With HSE06, we obtain for Tl5Br3I2 (C2/m) a theoretical band gap of 2.72 eV.
Calculations on tetragonal TiGeO<sub>4</sub> (I-4m2, tetragonal) (ε<sub>biax</sub> = +1% in the (001) plane) with M06 yield a theoretical band gap of 4.49 eV.
Calculations on rhombohedral Co<sub>3</sub>Mn (R-3m, rhombohedral) with PBEsol (remark: doubtful) yield a theoretical band gap of 0.00 eV.
With LDA, we obtain for tetragonal SrB<sub>2</sub>C<sub>2</sub> (I4/mcm, tetragonal) a theoretical band gap of 0.30 eV.
With PBEsol, we obtain for tetragonal ordered Hf<sub>0.75</sub>Zr<sub>0.25</sub>O<sub>2</sub> (I-42m, tetragonal) a theoretical band gap of 4.39 eV.
With HSE06, we obtain for cubic GaRh<sub>7</sub> (Fm-3m, cubic) (+0.8% [001] uniaxial strain) a theoretical band gap of 0.00 eV.
With HSE12s, we obtain for Ti2AuC (R3m) a theoretical band gap of 0.00 eV.
Calculations on trigonal ordered Ga<sub>1.5</sub>Al<sub>1.5</sub>NAs<sub>2</sub> (P3m1, trigonal) with HSE06 yield a theoretical band gap of 0.00 eV.
Calculations on Pd2HgCu3 (P4/mmm) with HSE06 yield a theoretical band gap of 0.00 eV.
With PBEsol, we obtain for monoclinic Hg<sub>6</sub>SnS<sub>3</sub>Te<sub>4</sub> (Cm, monoclinic) a theoretical band gap of 0.24 eV.
With B3PW91, we obtain for trigonal GeSi<sub>2</sub> (P-3m1, trigonal) (P = 1.5 GPa) a theoretical band gap of 1.57 eV.
With HSE06@PBE, we obtain for trigonal Mg<sub>2</sub>CaSb<sub>2</sub> (P-3m1, trigonal) (ε<sub>biax</sub> = +2% in the (0001) plane) a theoretical band gap of 1.10 eV.
Calculations on monoclinic Mo<sub>2</sub>WS<sub>2</sub>Se<sub>4</sub> (Cm, monoclinic) with HISS+SOC yield a theoretical band gap of 1.50 eV.
Calculations on SnS (P63mc) with r2SCAN+rVV10+SOC yield a theoretical band gap of 0.53 eV. Experiment gives SnS (orthorhombic (GeS-type, Pnma)) a band gap of 1.16 eV (single crystal, 20 K, x-polarised optical absorption).
Calculations on orthorhombic Cd<sub>2</sub>MgSe<sub>2</sub>Te (Imm2, orthorhombic) (constrained to the MgZn<sub>2</sub>Se<sub>2</sub>Te lattice) with r2SCAN0 yield a theoretical band gap of 3.33 eV.
With HSE06, we obtain for AlZr<sub>3</sub>C<sub>2</sub> MAX phase a theoretical band gap of 0.00 eV.
Calculations on monoclinic MgSiO<sub>3</sub> (C2/m, monoclinic) (ε<sub>biax</sub> = +2.4% in the (001) plane) with optB88-vdW yield a theoretical band gap of 4.03 eV. Experiment gives unstrained MgSiO3 (enstatite, Pbca) a band gap of 8.8 eV (300 K, normal-incidence specular reflectance).
With DD-r2SCANH, we obtain for NaAlP2Se3S3 (P1) a theoretical band gap of 3.72 eV.
With OFR2, we obtain for CuInSb (P4/nmm) a theoretical band gap of 0.00 eV.
With PBEsol, we obtain for rhombohedral Y<sub>2</sub>TeH<sub>4</sub> (R-3m, rhombohedral) a theoretical band gap of 0.82 eV.
With QSGW, we obtain for cubic BeLiP (F-43m, cubic) a theoretical band gap of 2.25 eV.
With HSE06, we obtain for Pt2Si (P4/nmm) a theoretical band gap of 0.00 eV.
With HSE06, we obtain for triclinic ordered BaGaTa<sub>0.5</sub>Nb<sub>0.5</sub>O<sub>5</sub> (P-1, triclinic) (ε<sub>biax</sub> = +1.2% in the (001) plane) a theoretical band gap of 4.65 eV.
Calculations on Hg2SnPbS2 (Pm) with rev-vdW-DF2 yield a theoretical band gap of 0.33 eV.
With optPBE-vdW, we obtain for monoclinic PbK<sub>2</sub>Br<sub>4</sub> (C2/m, monoclinic) (remark: doubtful: it relaxed to a cell whose proportions differ from the given one's by over 8%) a theoretical band gap of 2.94 eV.
With HSE06, we obtain for CaRuIrSi2 (I-4m2) a theoretical band gap of 0.00 eV.
Calculations on cubic RuNb<sub>3</sub> (Fm-3m, cubic) (P = 15 GPa) with HISS yield a theoretical band gap of 0.00 eV.
Calculations on rhombohedral ordered In<sub>0.5</sub>Ga<sub>0.5</sub>N (R3m, rhombohedral) (ε<sub>biax</sub> = -1% in the (0001) plane) with r2SCAN0 yield a theoretical band gap of 2.19 eV. In experiments on In0.5Ga0.5N (alloy, wurtzite, P63mc), the band gap is 1.75 eV (film, 295 K, optical absorption).
Calculations on monoclinic ordered Y<sub>2</sub>S<sub>2</sub>Te<sub>0.5</sub>Se<sub>0.5</sub> (C2/m, monoclinic) with r²SCAN yield a theoretical band gap of 2.16 eV.
With HSE06, we obtain for hexagonal ordered ZrAgGa<sub>0.5</sub>Al<sub>0.5</sub> (P-6m2, hexagonal) a theoretical band gap of 0.00 eV.
With HSE06, we obtain for rhombohedral TeO<sub>3</sub> (R-3c, rhombohedral) (P = 4 GPa) a theoretical band gap of 3.14 eV. In experiments on TeO3 (R-3c) at ambient pressure, the optical gap is 3.1 eV (at an unstated temperature, by diffuse reflectance).
Calculations on rhombohedral ordered Sc<sub>0.5</sub>In<sub>0.5</sub>N (R3m, rhombohedral) (+0.75% [0001] uniaxial strain) with r²SCAN yield a theoretical band gap of 1.58 eV.